Calculated properties

1. kotoite-type trimagnesium diborate: HSE06+D3 optical permittivity ε_opt 2.71
2. BaFeF4 (Cmc21): GGA-PBEsol optical permittivity ε_opt 2.98
3. Cd1 Cu3 O12 Ti4 (Im-3): RPBE optical permittivity ε_opt 10.4
4. X2-Y2SiO5 (C2/c): BLYP optical permittivity ε_opt 3.40; vs experimental value: electronic permittivity = 3.16 (greatest principal value, infrared generalized ellipsometry)
5. BaZnF4 (barium zinc fluoride) (Cmc2_1): revPBE+D3 optical permittivity ε_opt 2.47
6. ZnMoO4 (zinc molybdenum oxide) (P-1): HSE06+D3 (remark: D3 may have made this false) optical permittivity ε_opt 3.32
7. ferroelectric LiNbO3 (R3c), on the r2SCAN+D4 structure: r²SCAN optical permittivity ε_opt 4.92; vs experimental value: electronic permittivity = 4.5 (single crystal, at 1060 nm, square of refractive index at 1.06 um)
8. bismuthinite (bismuth trisulfide) (Pnma): GGA-PBE optical permittivity ε_opt 12.2; vs experimental value: electronic permittivity = 10.9 (orthorhombic)
9. Ruddlesden-Popper distrontium titanate (I4/mmm): HSE06 optical permittivity ε_opt 4.20; vs experimental value: electronic permittivity = 4.5 (powder, infrared reflectivity fit)
10. monoclinic lanthanum orthophosphate: r2SCANh optical permittivity ε_opt 3.21
11. tetragonal cadmium diphosphide: r²SCAN optical permittivity ε_opt 8.81; vs experimental value: CdP2 (tetragonal): electronic permittivity = 7.7 (single crystal, along c, 300 K, infrared reflectivity oscillator fit)
12. spinel cadmium selenochromite, geometry from r2SCAN plus rVV10 nonlocal correlation: HSE06 (remark: on the structure from r²SCAN+rVV10) optical permittivity ε_opt 8.75; vs experimental value: electronic permittivity = 9 (spinel, 300 K)